Computed values

r²SCAN run on InAl3P2Sb2 (Cmm2) finished: directional harmonic mean hole mass ⟨1/m_h*⟩⁻¹ = 0.264 m₀, G_H = 36.33 GPa, modulus of elasticity (Hill average) = 92.06 GPa, Poisson's ratio (Voigt–Reuss–Hill average) = 0.267, empirical Vickers hardness estimate = 5.486 GPa
r²SCAN run on 2H-YCuO2, (10-10) in-plane biaxial strain of -1.2% (remark: doubtful) finished: directional harmonic mean hole mass ⟨1/m_h*⟩⁻¹ = 4.028 m₀
GGA-PBEsol run on CdMg4S2Se3 (Imm2) (remark: doubtful) finished: directional harmonic mean hole mass ⟨1/m_h*⟩⁻¹ = 0.592 m₀
GGA-PBEsol run on LiCd2GaS4 (I-4), (001) in-plane biaxial strain of +3% finished: directional harmonic mean hole mass ⟨1/m_h*⟩⁻¹ = 0.466 m₀, energy relative to the unstrained structure = 6.616 meV/atom, mean in-plane stress σ_∥ (positive = tensile) = 1.599 GPa
LDA run on chalcopyrite AgGaSe2 (I-42d), +1.5% shear strain between [110] and [001] (remark: doubtful: the gap is so narrow that the bands may be inverted) finished: directional harmonic mean hole mass ⟨1/m_h*⟩⁻¹ = 0.093 m₀
GGA-PBEsol run on BaSrO4 (C2/m), at 12 GPa finished: directional harmonic mean hole mass ⟨1/m_h*⟩⁻¹ = 2.333 m₀, G_H = 55.14 GPa, modulus of elasticity (Hill average) = 145.8 GPa, Poisson's ratio (Voigt–Reuss–Hill average) = 0.322, longitudinal sound speed in the polycrystalline material = 5.934 km/s
HSE03 run on KLiMoO4 (I-4) (remark: doubtful) finished: directional harmonic mean hole mass ⟨1/m_h*⟩⁻¹ = 5.588 m₀
GGA-PBEsol run on KAlTe2 (P42/m) finished: directional harmonic mean hole mass ⟨1/m_h*⟩⁻¹ = 0.844 m₀
GGA-PBEsol run on cuprite (red copper oxide), shear strain of +6.75% between the [110] and [001] directions finished: directional harmonic mean hole mass ⟨1/m_h*⟩⁻¹ = 0.321 m₀, energy relative to the unstrained structure = 0.800 meV/atom, shear component of the stress tensor = 0.347 GPa [experimental value: unstrained Cu2O (cuprite, Pn-3m): hole mass 0.58 m_e]
r²SCAN run on TiSn3O8 (Immm), (001) in-plane biaxial strain of -2% finished: directional harmonic mean hole mass ⟨1/m_h*⟩⁻¹ = 1.510 m₀, energy relative to the unstrained structure = 18.37 meV/atom, mean in-plane stress σ_∥ (positive = tensile) = -12.59 GPa
GLLB-SC run on Ca2ScAgS4 (P2/m), +2.4% uniaxial strain along [100] finished: directional harmonic mean hole mass ⟨1/m_h*⟩⁻¹ = 0.670 m₀
r²SCAN run on Ca4ZnS5 (R-3m), on the lattice of Ca4ZnSe5 finished: directional harmonic mean hole mass ⟨1/m_h*⟩⁻¹ = 0.658 m₀
PBEsol+D3(BJ) run on Zn3HgSe4 (Fmm2), Amm2 site ordering finished: directional harmonic mean hole mass ⟨1/m_h*⟩⁻¹ = 0.147 m₀
r2SCAN+rVV10 run on HP1-silicon(IV) sulfide (P21/c) finished: directional harmonic mean hole mass ⟨1/m_h*⟩⁻¹ = 1.643 m₀
GGA-PBEsol run on Ba2MgAs2 (Ibam) finished: directional harmonic mean hole mass ⟨1/m_h*⟩⁻¹ = 0.280 m₀
SCC-DFTB+LJ (tight binding) run on C18H10O4 (P-1) (remark: doubtful) finished: directional harmonic mean hole mass ⟨1/m_h*⟩⁻¹ = 3.991 m₀